Relaxed structures from a DFT study of Co on Hf's site in HfO2 (Pca21)

They can include metastable forms and reference structures, such as a clean host or a free molecule. Learned potentials proposed many of the starting structures, and made any amorphous part.

A periodic cell (CoHf31O64, charge -1), relaxed in r2SCAN with forces of up to 0.18 eV/Å left:
96
Lattice="10.4923 0 0 5.2462 -10.0601 0 5.2462 0 -10.1175" pbc="T T T"
Hf 15.893 -8.889 -10.112
Hf 18.588 -6.286 -10.085
Hf 13.274 -6.204 -10.092
Hf 10.662 -3.857 -10.113
Co 10.909 -8.819 -9.869
O 19.872 -9.827 -8.96
O 14.541 -9.878 -8.866
O 11.934 -0.173 -8.859
O 6.671 -0.096 -8.876
O 11.92 -5.206 -8.831
O 17.173 -5.223 -8.845
O 9.304 -4.829 -8.827
O 14.541 -4.833 -8.836
O 16.452 -7.884 -8.31
O 8.571 -7.175 -8.254
O 13.834 -7.189 -8.289
O 5.973 -2.825 -8.339
O 11.214 -2.841 -8.326
O 8.56 -2.154 -8.312
O 13.832 -2.143 -8.282
O 11.19 -7.877 -8.243
Hf 12.965 -8.864 -7.572
Hf 18.219 -8.883 -7.607
Hf 10.32 -6.184 -7.553
Hf 15.586 -6.2 -7.576
Hf 7.698 -3.854 -7.582
Hf 12.953 -3.839 -7.565
Hf 10.326 -1.171 -7.598
Hf 5.083 -1.129 -7.642
O 9.092 -9.87 -6.362
O 14.339 -9.875 -6.344
O 6.443 -5.213 -6.311
O 11.696 -5.202 -6.307
O 9.058 -4.849 -6.302
O 14.319 -4.844 -6.304
O 6.467 -0.19 -6.345
O 11.715 -0.197 -6.334
O 7.176 -7.895 -5.791
O 12.417 -7.887 -5.766
O 15.039 -7.215 -5.782
O 7.154 -2.862 -5.785
O 12.407 -2.854 -5.772
O 4.545 -2.17 -5.786
O 9.79 -2.187 -5.818
O 9.793 -7.202 -5.742
Hf 10.665 -8.899 -5.057
Hf 15.922 -8.903 -5.068
Hf 8.052 -1.184 -5.069
Hf 13.302 -1.173 -5.062
Hf 8.034 -6.221 -5.027
Hf 13.305 -6.209 -5.027
Hf 5.41 -3.853 -5.029
Hf 10.658 -3.847 -5.024
O 9.282 -9.888 -3.812
O 14.543 -9.886 -3.84
O 6.681 -5.212 -3.781
O 11.923 -5.227 -3.789
O 9.304 -4.882 -3.783
O 14.55 -4.878 -3.761
O 6.662 -0.211 -3.805
O 11.911 -0.2 -3.788
O 5.949 -7.891 -3.274
O 11.17 -7.902 -3.258
O 3.325 -2.204 -3.271
O 8.594 -2.235 -3.326
O 8.537 -7.222 -3.199
O 13.815 -7.227 -3.229
O 5.949 -2.86 -3.239
O 11.197 -2.873 -3.236
Hf 7.622 -8.907 -2.464
Hf 12.924 -8.918 -2.527
Hf 10.313 -6.228 -2.516
Hf 7.705 -3.863 -2.524
Hf 12.944 -3.881 -2.513
Hf 5.05 -1.182 -2.529
Hf 10.303 -1.153 -2.484
Hf 5.071 -6.287 -2.44
O 8.874 -0.033 -1.424
O 9.018 -9.906 -1.274
O 11.691 -5.237 -1.266
O 9.065 -4.864 -1.255
O 6.346 -0.177 -1.261
O 6.454 -5.231 -1.245
O 3.825 -4.906 -1.234
O 1.128 -0.158 -1.237
O 12.4 -7.908 -0.719
O 9.763 -7.22 -0.715
O 1.914 -2.864 -0.736
O 7.148 -2.853 -0.737
O 4.506 -2.204 -0.732
O 9.774 -2.235 -0.724
O 7.156 -7.923 -0.608
O 4.588 -7.304 -0.646
Hf 10.676 -3.881 0
Hf 2.75 -1.168 -0.01
Hf 8.047 -1.175 -0.003

A periodic cell (CoHf31O64, charge -1, atomic moments summing to 2 μB), relaxed in r2SCAN with forces of up to 0.19 eV/Å left:
96
Lattice="10.4923 0 0 5.2462 -10.0601 0 5.2462 0 -10.1175" pbc="T T T"
Hf 18.55 -6.259 -10.075
Hf 13.268 -6.207 -10.094
Hf 10.66 -3.852 -10.111
Hf 15.917 -3.869 -10.113
Co 10.785 -8.742 -9.915
O 14.516 -9.87 -8.876
O 19.808 -9.781 -8.947
O 11.91 -0.176 -8.879
O 6.622 -0.082 -8.91
O 11.914 -5.195 -8.834
O 17.159 -5.219 -8.84
O 9.285 -4.81 -8.835
O 14.532 -4.826 -8.836
O 16.446 -7.878 -8.317
O 13.833 -7.187 -8.295
O 5.961 -2.821 -8.326
O 11.204 -2.841 -8.322
O 8.548 -2.136 -8.298
O 13.826 -2.121 -8.301
O 8.564 -7.156 -8.244
O 11.224 -7.838 -8.12
Hf 5.081 -1.108 -7.657
Hf 12.943 -8.861 -7.576
Hf 18.204 -8.877 -7.619
Hf 15.577 -6.194 -7.572
Hf 7.694 -3.839 -7.579
Hf 12.955 -3.827 -7.571
Hf 10.318 -1.16 -7.605
Hf 10.316 -6.167 -7.538
O 9.098 -9.854 -6.369
O 6.473 -0.193 -6.356
O 11.72 -0.187 -6.361
O 14.346 -9.866 -6.349
O 6.443 -5.202 -6.311
O 11.704 -5.196 -6.3
O 9.061 -4.832 -6.297
O 14.316 -4.834 -6.307
O 7.175 -7.885 -5.793
O 15.046 -7.197 -5.774
O 7.163 -2.858 -5.772
O 12.409 -2.845 -5.777
O 4.55 -2.16 -5.802
O 9.8 -2.174 -5.806
O 12.45 -7.909 -5.704
O 9.798 -7.178 -5.715
Hf 10.678 -8.885 -5.064
Hf 15.923 -8.901 -5.081
Hf 8.058 -1.174 -5.072
Hf 13.307 -1.165 -5.079
Hf 8.034 -6.216 -5.026
Hf 13.307 -6.203 -5.022
Hf 5.41 -3.84 -5.044
Hf 10.665 -3.84 -5.02
O 9.284 -9.884 -3.819
O 14.539 -9.876 -3.842
O 6.671 -5.221 -3.772
O 11.925 -5.222 -3.778
O 9.301 -4.868 -3.778
O 14.558 -4.868 -3.766
O 6.661 -0.207 -3.813
O 11.907 -0.182 -3.842
O 5.949 -7.901 -3.266
O 3.329 -2.198 -3.276
O 8.593 -2.22 -3.312
O 11.174 -7.904 -3.24
O 8.542 -7.218 -3.203
O 13.827 -7.211 -3.206
O 5.952 -2.86 -3.243
O 11.206 -2.871 -3.225
Hf 7.638 -8.93 -2.494
Hf 12.943 -8.915 -2.538
Hf 5.092 -6.258 -2.481
Hf 10.307 -6.226 -2.514
Hf 7.707 -3.855 -2.523
Hf 12.949 -3.872 -2.503
Hf 5.061 -1.175 -2.541
Hf 10.32 -1.147 -2.499
O 14.192 -10.034 -1.401
O 9.079 -9.868 -1.274
O 11.684 -5.244 -1.255
O 9.058 -4.859 -1.251
O 1.285 -0.302 -1.327
O 6.395 -0.186 -1.276
O 6.446 -5.228 -1.241
O 3.83 -4.931 -1.24
O 7.107 -7.918 -0.653
O 12.406 -7.903 -0.715
O 9.749 -7.216 -0.707
O 1.942 -2.911 -0.693
O 7.151 -2.85 -0.735
O 4.508 -2.197 -0.743
O 9.786 -2.214 -0.724
O 4.587 -7.304 -0.617
Hf 10.651 -8.895 -0.01
Hf 2.752 -1.153 -0.034
Hf 8.047 -1.156 -0.029

A periodic cell (CoHf31O64, charge -1, atomic moments summing to 3.9 μB), relaxed in r2SCAN with forces of up to 0.17 eV/Å left:
96
Lattice="10.4923 0 0 5.2462 -10.0601 0 5.2462 0 -10.1175" pbc="T T T"
Hf 13.286 -6.202 -10.094
Hf 18.529 -6.232 -10.079
Hf 15.912 -3.859 -10.105
Hf 10.663 -3.85 -10.11
Co 10.782 -8.675 -10.006
O 14.524 -9.869 -8.869
O 19.774 -9.836 -8.917
O 11.895 -0.191 -8.868
O 11.92 -5.205 -8.835
O 17.166 -5.222 -8.841
O 9.291 -4.831 -8.845
O 14.543 -4.838 -8.835
O 6.671 -0.173 -8.835
O 16.454 -7.884 -8.313
O 8.566 -7.169 -8.265
O 13.837 -7.201 -8.298
O 11.204 -2.852 -8.314
O 5.957 -2.842 -8.311
O 8.571 -2.165 -8.302
O 13.829 -2.16 -8.301
O 11.218 -7.859 -8.201
Hf 12.936 -8.883 -7.586
Hf 18.218 -8.895 -7.627
Hf 10.318 -6.187 -7.555
Hf 15.573 -6.21 -7.571
Hf 7.696 -3.842 -7.576
Hf 12.951 -3.839 -7.569
Hf 10.318 -1.167 -7.603
Hf 5.078 -1.112 -7.649
O 9.096 -9.856 -6.347
O 14.342 -9.87 -6.345
O 6.445 -5.21 -6.311
O 11.698 -5.207 -6.299
O 9.066 -4.836 -6.305
O 14.317 -4.842 -6.31
O 6.463 -0.192 -6.324
O 11.724 -0.195 -6.346
O 7.18 -7.89 -5.792
O 15.042 -7.2 -5.768
O 7.169 -2.858 -5.771
O 12.413 -2.853 -5.769
O 4.547 -2.163 -5.794
O 9.8 -2.174 -5.799
O 12.433 -7.897 -5.741
O 9.799 -7.189 -5.741
Hf 10.672 -8.889 -5.055
Hf 15.931 -8.897 -5.077
Hf 5.414 -3.836 -5.055
Hf 8.059 -1.172 -5.064
Hf 13.305 -1.167 -5.069
Hf 8.041 -6.218 -5.039
Hf 13.295 -6.206 -5.035
Hf 10.665 -3.84 -5.025
O 9.283 -9.88 -3.804
O 14.54 -9.868 -3.835
O 6.663 -5.223 -3.777
O 11.92 -5.22 -3.776
O 9.293 -4.858 -3.783
O 14.548 -4.851 -3.779
O 6.665 -0.204 -3.799
O 11.906 -0.191 -3.808
O 5.949 -7.885 -3.272
O 3.321 -2.188 -3.265
O 8.586 -2.209 -3.298
O 11.179 -7.893 -3.245
O 8.558 -7.212 -3.226
O 13.826 -7.204 -3.218
O 5.945 -2.861 -3.245
O 11.195 -2.865 -3.223
Hf 7.652 -8.9 -2.496
Hf 12.939 -8.905 -2.533
Hf 5.088 -6.219 -2.526
Hf 10.312 -6.216 -2.518
Hf 12.939 -3.86 -2.504
Hf 7.701 -3.849 -2.524
Hf 5.058 -1.178 -2.527
Hf 10.311 -1.14 -2.488
O 14.173 -10.033 -1.395
O 9.06 -9.876 -1.27
O 9.061 -4.85 -1.255
O 1.218 -0.21 -1.265
O 6.386 -0.175 -1.266
O 6.436 -5.236 -1.244
O 11.69 -5.231 -1.249
O 3.827 -4.918 -1.249
O 7.195 -7.888 -0.695
O 12.425 -7.899 -0.711
O 4.576 -7.317 -0.656
O 9.79 -7.2 -0.711
O 1.93 -2.879 -0.705
O 7.152 -2.856 -0.735
O 4.514 -2.197 -0.737
O 9.785 -2.208 -0.717
Hf 10.65 -8.888 -0.001
Hf 8.048 -1.158 -0.008
Hf 2.749 -1.145 -0.006

A periodic cell (CoHf31O64, charge +1, atomic moments summing to 1.9 μB), relaxed in r2SCAN with forces of up to 0.17 eV/Å left:
96
Lattice="10.4923 0 0 5.2462 -10.0601 0 5.2462 0 -10.1175" pbc="T T T"
Hf 15.905 -8.879 -10.1
Hf 13.304 -6.171 -10.065
Hf 10.675 -3.88 -10.108
Hf 15.891 -3.844 -10.116
Hf 8.047 -1.206 -10.097
Hf 18.447 -6.203 -10.025
Co 10.943 -8.824 -9.921
O 19.915 -9.835 -8.997
O 14.575 -9.876 -8.861
O 6.697 -0.084 -8.894
O 11.918 -5.205 -8.818
O 17.157 -5.185 -8.827
O 9.29 -4.826 -8.839
O 14.539 -4.829 -8.836
O 11.966 -0.143 -8.844
O 11.204 -7.888 -8.284
O 16.478 -7.835 -8.336
O 8.594 -7.169 -8.292
O 13.851 -7.18 -8.274
O 5.987 -2.799 -8.348
O 11.219 -2.827 -8.35
O 8.579 -2.138 -8.305
O 13.841 -2.131 -8.299
Hf 12.997 -8.86 -7.565
Hf 18.221 -8.85 -7.591
Hf 7.706 -3.824 -7.557
Hf 12.948 -3.815 -7.558
Hf 10.36 -1.16 -7.58
Hf 5.087 -1.124 -7.638
Hf 10.318 -6.166 -7.544
Hf 15.577 -6.188 -7.546
O 9.095 -9.855 -6.375
O 6.483 -0.177 -6.362
O 14.354 -9.854 -6.341
O 6.446 -5.184 -6.309
O 11.69 -5.186 -6.295
O 9.068 -4.841 -6.311
O 14.31 -4.832 -6.307
O 11.72 -0.171 -6.309
O 7.162 -7.871 -5.798
O 12.403 -7.863 -5.798
O 9.781 -7.2 -5.767
O 15.037 -7.193 -5.755
O 7.155 -2.84 -5.785
O 12.395 -2.829 -5.784
O 9.787 -2.173 -5.819
O 4.536 -2.146 -5.804
Hf 10.663 -8.895 -5.068
Hf 5.405 -3.807 -5.057
Hf 8.054 -1.16 -5.072
Hf 13.293 -1.157 -5.059
Hf 15.918 -8.885 -5.045
Hf 8.04 -6.209 -5.041
Hf 13.279 -6.192 -5.034
Hf 10.656 -3.825 -5.014
O 9.27 -9.867 -3.81
O 14.532 -9.87 -3.841
O 6.649 -5.217 -3.784
O 11.918 -5.217 -3.77
O 9.286 -4.87 -3.787
O 14.536 -4.83 -3.789
O 6.648 -0.204 -3.815
O 11.907 -0.202 -3.743
O 11.179 -7.879 -3.278
O 3.326 -2.203 -3.287
O 8.597 -2.228 -3.33
O 5.962 -7.873 -3.246
O 8.54 -7.209 -3.214
O 13.851 -7.213 -3.225
O 5.951 -2.864 -3.245
O 11.201 -2.868 -3.223
Hf 5.106 -6.174 -2.611
Hf 7.656 -8.896 -2.487
Hf 12.918 -8.902 -2.549
Hf 10.308 -6.214 -2.522
Hf 12.935 -3.864 -2.51
Hf 7.708 -3.845 -2.533
Hf 5.045 -1.184 -2.535
Hf 10.265 -1.144 -2.492
O 8.834 -0.04 -1.439
O 8.984 -9.949 -1.276
O 9.056 -4.853 -1.254
O 6.322 -0.165 -1.253
O 6.432 -5.319 -1.228
O 11.668 -5.219 -1.235
O 3.831 -5.064 -1.239
O 1.034 -0.036 -1.202
O 4.495 -2.261 -0.758
O 12.453 -7.875 -0.733
O 9.748 -7.235 -0.734
O 7.147 -2.881 -0.747
O 1.906 -2.844 -0.746
O 9.765 -2.214 -0.735
O 4.706 -7.655 -0.559
O 7.22 -7.978 -0.532
Hf 8.022 -1.18 -0.017

A periodic cell (CoHf31O64, charge +1, atomic moments summing to 3.8 μB), relaxed in r2SCAN with forces of up to 0.17 eV/Å left:
96
Lattice="10.4923 0 0 5.2462 -10.0601 0 5.2462 0 -10.1175" pbc="T T T"
Hf 13.287 -6.187 -10.087
Hf 18.447 -6.202 -10.036
Co 10.841 -8.755 -9.834
O 19.894 -9.802 -8.985
O 14.558 -9.875 -8.867
O 6.671 -0.066 -8.886
O 11.957 -0.149 -8.867
O 11.89 -5.216 -8.825
O 17.139 -5.2 -8.828
O 9.261 -4.798 -8.848
O 14.518 -4.833 -8.843
O 16.45 -7.844 -8.331
O 8.584 -7.159 -8.264
O 13.805 -7.189 -8.284
O 5.96 -2.817 -8.332
O 11.203 -2.841 -8.348
O 8.548 -2.117 -8.295
O 13.829 -2.115 -8.309
O 11.208 -7.847 -8.207
Hf 18.187 -8.85 -7.588
Hf 15.561 -6.184 -7.55
Hf 7.688 -3.812 -7.57
Hf 12.947 -3.816 -7.572
Hf 10.344 -1.168 -7.593
Hf 5.083 -1.136 -7.629
Hf 13.014 -8.883 -7.54
Hf 10.29 -6.099 -7.528
O 9.094 -9.846 -6.389
O 6.478 -0.177 -6.361
O 14.357 -9.868 -6.334
O 6.438 -5.191 -6.314
O 11.692 -5.179 -6.292
O 9.06 -4.826 -6.31
O 14.304 -4.829 -6.312
O 11.714 -0.17 -6.339
O 7.161 -7.873 -5.793
O 9.793 -7.184 -5.757
O 15.035 -7.192 -5.762
O 7.155 -2.845 -5.781
O 12.4 -2.829 -5.792
O 9.795 -2.173 -5.811
O 4.542 -2.144 -5.809
O 12.43 -7.889 -5.749
Hf 10.668 -8.884 -5.063
Hf 15.92 -8.889 -5.053
Hf 5.406 -3.815 -5.063
Hf 8.058 -1.177 -5.061
Hf 13.295 -1.154 -5.077
Hf 8.04 -6.213 -5.036
Hf 13.283 -6.195 -5.029
Hf 10.666 -3.819 -5.002
O 9.275 -9.877 -3.822
O 14.533 -9.872 -3.839
O 6.651 -5.223 -3.787
O 11.924 -5.217 -3.766
O 9.289 -4.869 -3.788
O 14.545 -4.835 -3.79
O 6.653 -0.206 -3.818
O 11.904 -0.184 -3.81
O 11.184 -7.893 -3.256
O 3.325 -2.195 -3.284
O 8.601 -2.226 -3.317
O 5.955 -7.892 -3.235
O 8.543 -7.217 -3.214
O 13.854 -7.21 -3.213
O 5.954 -2.868 -3.249
O 11.214 -2.869 -3.213
Hf 12.942 -8.916 -2.554
Hf 5.111 -6.178 -2.61
Hf 7.655 -8.929 -2.494
Hf 10.305 -6.222 -2.523
Hf 12.946 -3.863 -2.498
Hf 7.71 -3.848 -2.537
Hf 5.061 -1.181 -2.549
Hf 10.309 -1.14 -2.494
O 14.165 -10.05 -1.413
O 9.073 -9.894 -1.276
O 9.053 -4.859 -1.26
O 1.246 -0.264 -1.276
O 6.385 -0.188 -1.269
O 6.431 -5.299 -1.239
O 11.668 -5.24 -1.237
O 3.836 -5.053 -1.245
O 4.495 -2.24 -0.769
O 12.454 -7.886 -0.724
O 9.746 -7.229 -0.716
O 1.94 -2.913 -0.693
O 7.149 -2.879 -0.743
O 9.776 -2.212 -0.733
O 7.157 -7.971 -0.593
O 4.647 -7.552 -0.498
Hf 10.662 -8.9 -0.005
Hf 5.418 -3.87 -0.005
Hf 10.645 -3.855 -0.001
Hf 2.777 -1.17 -0.03
Hf 8.032 -1.176 -0.044

A periodic cell (CoHf31O64, charge +3), relaxed in r2SCAN with forces of up to 0.66 eV/Å left:
96
Lattice="10.4923 0 0 5.2462 -10.0601 0 5.2462 0 -10.1175" pbc="T T T"
Hf 15.94 -8.885 -10.072
Hf 13.289 -6.24 -10.106
Hf 10.694 -3.916 -10.098
Hf 18.515 -6.216 -10.04
Hf 8.156 -1.309 -9.976
Hf 13.247 -1.252 -10.05
Co 10.769 -8.687 -9.849
O 6.677 -0.07 -9.066
O 19.879 -9.736 -8.919
O 14.537 -4.852 -8.862
O 14.624 -9.919 -8.833
O 11.922 -5.244 -8.837
O 17.152 -5.184 -8.842
O 9.29 -4.809 -8.827
O 11.985 -0.165 -8.793
O 16.485 -7.844 -8.354
O 6.036 -2.774 -8.39
O 11.235 -7.867 -8.29
O 13.861 -7.23 -8.337
O 11.263 -2.838 -8.346
O 13.877 -2.156 -8.326
O 8.555 -7.141 -8.222
O 8.644 -2.177 -8.209
Hf 5.104 -1.117 -7.656
Hf 13.016 -8.914 -7.616
Hf 10.313 -6.161 -7.555
Hf 15.585 -6.189 -7.565
Hf 12.969 -3.863 -7.571
Hf 18.226 -8.843 -7.54
Hf 7.695 -3.865 -7.543
Hf 10.417 -1.181 -7.506
O 9.109 -9.873 -6.354
O 6.499 -0.192 -6.424
O 14.356 -9.872 -6.326
O 6.459 -5.199 -6.314
O 11.727 -5.212 -6.322
O 14.333 -4.852 -6.316
O 9.1 -4.828 -6.31
O 11.73 -0.172 -6.218
O 7.162 -7.878 -5.754
O 12.425 -7.898 -5.82
O 9.789 -7.204 -5.787
O 15.043 -7.222 -5.788
O 7.16 -2.856 -5.773
O 12.411 -2.831 -5.817
O 4.549 -2.156 -5.823
O 9.819 -2.164 -5.732
Hf 10.671 -8.9 -5.113
Hf 8.045 -6.191 -5.063
Hf 13.302 -6.22 -5.061
Hf 10.685 -3.874 -5.061
Hf 8.045 -1.167 -5.089
Hf 15.902 -8.876 -5.002
Hf 5.407 -3.822 -5.038
Hf 13.313 -1.176 -5.032
O 9.293 -9.854 -3.799
O 14.518 -9.899 -3.79
O 6.659 -5.236 -3.78
O 11.935 -5.243 -3.787
O 14.551 -4.869 -3.782
O 9.298 -4.848 -3.79
O 6.639 -0.202 -3.841
O 11.931 -0.234 -3.574
O 11.204 -7.868 -3.311
O 8.598 -7.188 -3.273
O 11.233 -2.91 -3.28
O 3.378 -2.239 -3.312
O 8.578 -2.217 -3.292
O 5.997 -7.871 -3.248
O 13.874 -7.238 -3.248
O 5.967 -2.867 -3.228
Hf 12.862 -8.85 -2.613
Hf 10.26 -1.319 -2.607
Hf 7.757 -8.81 -2.534
Hf 5.103 -6.211 -2.54
Hf 10.34 -6.178 -2.534
Hf 7.7 -3.894 -2.529
Hf 12.976 -3.893 -2.528
Hf 5.044 -1.198 -2.522
O 8.88 -10.03 -1.273
O 14.189 -9.928 -1.282
O 9.079 -4.886 -1.257
O 6.427 -0.173 -1.261
O 15.639 -9.717 -1.19
O 6.469 -5.294 -1.245
O 11.691 -5.189 -1.247
O 3.835 -4.958 -1.242
O 12.414 -7.847 -0.773
O 9.705 -7.325 -0.804
O 1.874 -2.743 -0.822
O 9.764 -2.173 -0.765
O 7.081 -8.026 -0.659
O 7.183 -2.899 -0.724
O 4.561 -2.257 -0.721
O 4.618 -7.282 -0.471
Hf 10.664 -3.844 -0.004

A periodic cell (CoHf31O64, charge +3, atomic moments summing to 1.9 μB), relaxed in r2SCAN with forces of up to 0.26 eV/Å left:
96
Lattice="10.4923 0 0 5.2462 -10.0601 0 5.2462 0 -10.1175" pbc="T T T"
Hf 15.907 -8.875 -10.09
Hf 13.307 -6.168 -10.072
Hf 10.671 -3.881 -10.107
Hf 15.885 -3.841 -10.113
Hf 8.064 -1.226 -10.082
Hf 18.427 -6.195 -10.021
Co 10.952 -8.849 -9.894
O 19.958 -9.85 -9.021
O 6.724 -0.09 -8.87
O 14.597 -9.885 -8.85
O 11.901 -5.226 -8.816
O 17.147 -5.185 -8.824
O 9.274 -4.817 -8.837
O 14.528 -4.83 -8.835
O 11.986 -0.138 -8.829
O 11.202 -7.882 -8.36
O 11.228 -2.832 -8.355
O 16.479 -7.818 -8.339
O 8.627 -7.193 -8.309
O 13.829 -7.194 -8.286
O 5.994 -2.8 -8.35
O 8.595 -2.144 -8.297
O 13.851 -2.133 -8.305
Hf 18.2 -8.841 -7.565
Hf 7.701 -3.823 -7.556
Hf 12.953 -3.821 -7.56
Hf 10.38 -1.167 -7.568
Hf 5.099 -1.138 -7.627
Hf 13.04 -8.887 -7.542
Hf 15.567 -6.179 -7.538
Hf 10.306 -6.116 -7.535
O 9.099 -9.85 -6.393
O 6.483 -0.17 -6.358
O 14.364 -9.865 -6.33
O 6.451 -5.187 -6.314
O 11.697 -5.18 -6.297
O 9.074 -4.836 -6.313
O 14.309 -4.832 -6.303
O 11.717 -0.164 -6.287
O 7.153 -7.861 -5.795
O 12.39 -7.856 -5.824
O 9.776 -7.203 -5.796
O 15.026 -7.199 -5.761
O 7.146 -2.834 -5.785
O 12.385 -2.815 -5.795
O 9.779 -2.178 -5.806
O 4.526 -2.147 -5.801
Hf 10.66 -8.887 -5.066
Hf 5.4 -3.817 -5.077
Hf 8.044 -1.156 -5.081
Hf 13.286 -1.141 -5.078
Hf 15.913 -8.875 -5.03
Hf 8.039 -6.206 -5.042
Hf 13.275 -6.199 -5.037
Hf 10.66 -3.832 -5.035
O 9.264 -9.869 -3.816
O 14.524 -9.872 -3.837
O 6.641 -5.212 -3.79
O 11.912 -5.207 -3.768
O 9.289 -4.855 -3.786
O 14.535 -4.815 -3.784
O 6.647 -0.208 -3.808
O 11.912 -0.209 -3.71
O 11.18 -7.874 -3.288
O 5.954 -2.838 -3.255
O 3.321 -2.228 -3.296
O 8.602 -2.241 -3.317
O 5.962 -7.876 -3.234
O 8.543 -7.204 -3.23
O 13.852 -7.21 -3.235
O 11.213 -2.835 -3.232
Hf 12.913 -8.891 -2.555
Hf 5.103 -6.17 -2.627
Hf 7.671 -8.875 -2.485
Hf 10.311 -6.216 -2.527
Hf 7.703 -3.887 -2.518
Hf 12.946 -3.91 -2.487
Hf 5.045 -1.146 -2.521
Hf 10.258 -1.106 -2.474
O 8.819 -0.032 -1.435
O 8.971 -9.962 -1.274
O 9.064 -4.853 -1.253
O 6.432 -5.316 -1.236
O 11.664 -5.217 -1.234
O 3.833 -5.083 -1.235
O 6.32 -0.164 -1.24
O 0.999 -0.009 -1.158
O 7.146 -2.887 -0.752
O 1.901 -2.84 -0.754
O 4.495 -2.273 -0.772
O 12.458 -7.869 -0.735
O 9.74 -7.243 -0.745
O 9.766 -2.208 -0.742
O 4.712 -7.696 -0.568
O 7.23 -7.976 -0.548
Hf 8.01 -1.19 -0.017

A periodic cell (CoHf31O64, charge -3, atomic moments summing to 2 μB), relaxed in r2SCAN with forces of up to 0.20 eV/Å left:
96
Lattice="10.4923 0 0 5.2462 -10.0601 0 5.2462 0 -10.1175" pbc="T T T"
Hf 13.234 -6.243 -10.111
Hf 15.91 -3.877 -10.104
Co 10.964 -8.282 -9.719
O 14.504 -9.874 -8.887
O 9.263 -4.82 -8.865
O 11.844 -0.214 -8.894
O 19.665 -9.884 -8.849
O 11.891 -5.219 -8.827
O 17.139 -5.235 -8.848
O 14.523 -4.855 -8.846
O 6.663 -0.205 -8.825
O 16.427 -7.911 -8.302
O 8.543 -7.165 -8.261
O 13.787 -7.209 -8.293
O 5.945 -2.858 -8.303
O 11.197 -2.869 -8.303
O 8.572 -2.178 -8.294
O 13.831 -2.204 -8.306
O 11.139 -7.976 -7.782
Hf 18.213 -8.923 -7.652
Hf 5.075 -1.094 -7.669
Hf 12.919 -8.917 -7.574
Hf 15.565 -6.212 -7.597
Hf 7.682 -3.857 -7.6
Hf 12.951 -3.863 -7.581
Hf 10.304 -1.178 -7.628
Hf 10.3 -6.201 -7.55
O 14.354 -9.893 -6.358
O 11.734 -0.209 -6.388
O 9.108 -9.851 -6.333
O 6.438 -5.224 -6.323
O 11.708 -5.231 -6.295
O 9.069 -4.844 -6.323
O 14.324 -4.847 -6.323
O 6.48 -0.242 -6.301
O 7.186 -7.902 -5.801
O 15.046 -7.203 -5.793
O 7.178 -2.883 -5.767
O 12.419 -2.869 -5.767
O 4.55 -2.172 -5.795
O 9.806 -2.18 -5.795
O 9.799 -7.148 -5.664
O 12.502 -7.962 -5.606
Hf 10.689 -8.873 -5.082
Hf 15.932 -8.908 -5.108
Hf 5.415 -3.85 -5.053
Hf 8.056 -1.184 -5.062
Hf 13.315 -1.172 -5.083
Hf 8.033 -6.224 -5.034
Hf 13.306 -6.209 -5.026
Hf 10.668 -3.852 -5.031
O 11.895 -0.182 -3.887
O 9.294 -9.887 -3.822
O 14.541 -9.865 -3.849
O 6.688 -5.195 -3.787
O 11.918 -5.219 -3.781
O 14.55 -4.86 -3.794
O 9.298 -4.85 -3.788
O 6.668 -0.206 -3.792
O 5.946 -7.881 -3.329
O 3.323 -2.18 -3.267
O 8.584 -2.209 -3.299
O 11.169 -7.911 -3.213
O 8.568 -7.209 -3.242
O 13.811 -7.191 -3.216
O 11.189 -2.861 -3.233
O 5.941 -2.849 -3.249
Hf 7.646 -8.919 -2.532
Hf 12.953 -8.905 -2.533
Hf 5.077 -6.254 -2.478
Hf 10.302 -6.225 -2.518
Hf 7.7 -3.847 -2.515
Hf 12.935 -3.849 -2.509
Hf 5.07 -1.157 -2.533
Hf 10.328 -1.126 -2.483
O 14.193 -10.039 -1.404
O 1.369 -0.363 -1.399
O 9.104 -9.831 -1.283
O 6.434 -5.181 -1.256
O 11.695 -5.236 -1.268
O 9.055 -4.853 -1.264
O 3.826 -4.798 -1.273
O 6.408 -0.176 -1.279
O 7.208 -7.828 -0.874
O 12.414 -7.913 -0.701
O 9.803 -7.175 -0.684
O 4.52 -7.136 -0.742
O 1.931 -2.912 -0.672
O 7.147 -2.837 -0.725
O 4.519 -2.153 -0.725
O 9.794 -2.21 -0.716
Hf 10.644 -8.893 -0.023
Hf 13.334 -6.231 -0.011
Hf 5.397 -3.838 -0.006
Hf 2.728 -1.12 -0.03
Hf 8.063 -1.136 -0.002
